Simulation summary

MS1 run on HfLaSbO6 [No. 149] finished: energy at which optical absorption first reaches 10 per micrometre = 4.748 eV, R at 589 nm = 11.39 %, n at 589 nm = 2.019, extinction coefficient κ (λ = 589 nm) = 0.000, n at 193 nm = 2.431, extinction coefficient κ (λ = 193 nm) = 0.447
r2SCAN run on ScLuB2O6 [No. 148] finished: conduction-band effective mass = 1.87 m_0
SOGGA run on Sn2AgCa [No. 129] finished: atomic volume = 23.5 Å^3/atom
MACE-MPA-0 (machine-learned potential) run on YK2AsO4 [No. 10] finished: heat of formation = -2.05 eV per atom
AM05 run on Ti2TaSi2C5 [No. 156] finished: average DOS within approximately ±0.2 eV of the Fermi level = 0.370 states/eV per atom
QSGW run on GaSiO3 [P-31m], +2.25% shear strain between [1-100] and [0001] finished: calculated electronic band gap = 7.32 eV
r2SCAN run on In4PAsSb2 [Amm2], at 1 GPa finished: G_VRH = 25.55 GPa, modulus of elasticity (Hill average) = 66.58 GPa, Poisson's ratio νH in the Hill approximation = 0.303, aggregate compressional wave velocity VP = 4.046 km s⁻¹, transverse wave speed cT in a polycrystalline solid = 2.152 km s⁻¹, Debye temperature from elastic constants = 229.3 K
r²SCAN+rVV10 run on CuCoTi6 [No. 139] finished: average DOS within approximately ±0.2 eV of the Fermi level = 0.935 states/eV per atom
PBEsol run on Zn5MgSe6 [No. 155] finished: median optical transition energy = 4.711 eV, harmonic average of the effective mass of holes over crystal directions = 0.175 m_0
HSE06 run on FeNa2Br4 [No. 65], spins parallel finished: net magnetic moment μ = 0.57 Bohr magnetons per atom
vdW-DF-C09 run on GeHfS2Te2 [No. 164] finished: average DOS within approximately ±0.2 eV of the Fermi level = 0.294 states/eV per atom
PET-OMat-S (machine-learned potential) run on ZrLuNO2 [No. 24], at 8 GPa finished: atomic volume = 12.6 Å^3/atom
rVV10 run on C12H24MnN6O2S4 [P21/c] finished: wavenumber of the lowest-lying optical phonon at the Brillouin zone centre (negative if imaginary) = 40.74 cm^-1
r2SCAN run on NbSTe [No. 8], at 3 GPa finished: calculated electronic band gap = 0.00 eV
PBEsol+DMFT run on BiNiO3 [R3c], +2% uniaxial strain along [0001] finished: calculated electronic band gap = 0.00 eV; vs measured: unstrained BiNiO3 (triclinic distorted perovskite, P-1): band gap 1.1 eV (powder, soft X-ray emission and absorption)
SevenNet-0 (machine-learned potential) run on IrTa4 [No. 87] (remark: without LO-TO splitting) finished: top zone-centre optical mode = 133 cm^-1
rSCAN run on Cu2SrO2 [No. 141], -2% biaxial strain in the (100) plane finished: calculated electronic band gap = 2.10 eV; vs measured: Cu2SrO2 (I41/amd): optical gap 3.34 eV (at an unstated temperature, by spectroscopic ellipsometry, on a polycrystal)
HSE06 run on VTi4S6Se4 [P3m1], on the lattice of VSn4S6Se4 finished: average DOS within approximately ±0.4 eV of the Fermi level = 0.136 states/eV per atom, spin polarization near EF = 56.37 %, largest local magnetic moment (spin contribution) = 1.852 Bohr magnetons
PBEsol+SOC run on Au2AgCo2Zn2 [C2/m] finished: net magnetic moment μ = 0.42 Bohr magnetons per atom
r2SCAN run on MoCr2C [Cmcm], -1.5% uniaxial strain along [100] finished: a-axis length = 2.886 angstrom, lattice parameter b = 8.565 angstrom, c-axis lattice parameter = 6.751 angstrom, calculated density = 8.436 g cm⁻³, average distance from each atom to its closest neighbor = 2.119 angstrom, shortest bond length from Mo to its first coordination sphere = 2.276 angstrom
PBEsol run on Pd2GeSi [No. 51] finished: heat of formation = -0.50 eV per atom
rMS-RPBEl run on Al5NbTi6 [No. 65] finished: average DOS within approximately ±0.4 eV of the Fermi level = 0.804 states/eV per atom
MS2 run on Al2Fe3Ti [No. 123] finished: net magnetic moment μ = 0.26 Bohr magnetons per atom
SevenNet-0 (machine-learned potential) run on TiCu2Tl2Se4 [No. 12] finished: wavenumber of the lowest-lying optical phonon at the Brillouin zone centre (negative if imaginary) = -91.91 cm^-1
LDA run on CoIr2Zr [No. 123], -2.4% biaxial strain in the (100) plane (remark: doubtful: the average over energy may be far from the value at the Fermi level itself, and can even change the other way) finished: average DOS within approximately ±0.2 eV of the Fermi level = 0.920 states/eV per atom
HSE06 run on Zr2PdMn3Al2 [P3m1], +1.6% biaxial strain in the (10-10) plane, other dimensions held finished: calculated electronic band gap = 0.00 eV
r2SCAN run on YBa2SrTe4 [No. 10] finished: Debye temperature from elastic constants = 204.7 K
MACE-MPA-0 (machine-learned potential) run on Al2ScSiNO [No. 166] (remark: doubtful: it relaxed to a cell whose proportions differ from the given one's by over 8%; without LO-TO splitting) finished: top zone-centre optical mode = 654 cm^-1
HSE06+D3 run on S [No. 14] finished: atomic volume = 28.0 Å^3/atom; vs measured: S (Fddd): volume 25.32 Å³/atom (diffraction)
SOGGA run on SnMoS4 [P2/m] (remark: doubtful: it includes the strain energy of another functional's geometry) finished: heat of formation = -0.45 eV per atom
HSE06 run on Cu3Ni2 [No. 71], +1% biaxial strain in the (100) plane (remark: doubtful) finished: spin polarization near EF = -22.76 %, strain energy Es = 1.592 meV/atom, average in-plane normal stress (+ tensile, − compressive) = 1.940 GPa
PBEsol run on Ca4In4AsP3 [Pm] finished: average DOS within approximately ±0.4 eV of the Fermi level = 0.264 states/eV per atom